DFT results

MnIrSn in F-43m; SCAN; unit-cell parameter a 6.099 Å; vs observed: a = 6.182 Å (diffraction)
tetragonal sodium borohydride in P4_2/nmc, no. 137; revPBE; unit-cell parameter a 4.488 Å; unit cell dimension c 6.019 Å; vs observed: a = 4.332, c = 5.869 Å (10 K, neutron powder diffraction)
black orthorhombic cesium lead iodide; BLYP; unit-cell parameter a 9.338 Å; b 12.939 Å; unit cell dimension c 9.030 Å; vs observed: a = 10.434, b = 4.79, c = 17.761 Å (293 K, diffraction, on the paper's own axes)
CoF2 in P42/mnm; vdW-DF3-opt2; unit-cell parameter a 4.644 Å; unit cell dimension c 3.221 Å; vs observed: a = 4.71, c = 3.2 Å (C4 (rutile) type)
iron disilicide (FeSi2) in Cmce, no. 64; DFT (LDA); unit-cell parameter a 9.725 Å; b 7.650 Å; unit cell dimension c 7.687 Å; vs observed: a = 9.879, b = 7.801, c = 7.837 Å (polycrystal, 295 K, powder X-ray diffraction, on the paper's own axes)
orthorhombic strontium bismuth niobate; HSE06+D3; unit-cell parameter a 24.571 Å; b 5.500 Å; unit cell dimension c 5.504 Å; vs observed: a = 25, b = 5.506, c = 5.506 Å (diffraction, on the paper's own axes)
CsErZnSe3 in Cmcm, no. 63; DFT (r2SCAN); unit-cell parameter a 4.122 Å; b 16.078 Å; unit cell dimension c 10.870 Å; vs observed: a = 4.117, b = 15.816, c = 10.857 Å (153 K, diffraction, on the paper's own axes)
D022 vanadium trialuminide; revPBE; unit-cell parameter a 3.789 Å; unit cell dimension c 8.352 Å; vs observed: a = 3.78, c = 8.321 Å (diffraction)
tiemannite (mercury selenide); DFT (r2SCAN); unit-cell parameter a 6.180 Å; vs observed: a = 6.07 Å (zinc blende, 300 K)
cubic boron phosphide; revPBE+D3; unit-cell parameter a 4.485 Å; vs observed: a = 4.538 Å
CsIO3 in R3m; vdW-DF3-opt2; unit-cell parameter a 6.525 Å; unit cell dimension c 8.023 Å; vs observed: a = 6.605, c = 8.087 Å (296 K, diffraction)
pyrite-type NiS2 in Pa-3; r2SCANh; unit-cell parameter a 5.727 Å; vs observed: a = 5.677 Å (pyrite type, stoichiometric synthetic sample, X-ray powder diffraction)
Cs2ZnGe3S8 in P2_1/c, no. 14; hybrid DFT (HSE06) (remark: it relaxed far from the starting structure); unit-cell parameter a 7.343 Å; b 17.077 Å; unit cell dimension c 15.766 Å; β 120.83 °
CsCl-type LaAg in Pm-3m, no. 221; LAK; unit-cell parameter a 3.927 Å; vs observed: a = 3.814 Å (CsCl type, polycrystal, 298 K, X-ray diffraction)
NaH3Se2O6 in P21/c; AM05; unit-cell parameter a 5.867 Å; b 5.036 Å; unit cell dimension c 11.664 Å; β 117.40 °
luberoite (Pt5Se4); vdW-DF2; unit-cell parameter a 6.897 Å; b 4.855 Å; unit cell dimension c 11.817 Å; β 101.82 °; vs observed: a = 6.584, b = 4.602, c = 11.1 Å (single crystal, X-ray diffraction, on the paper's own axes)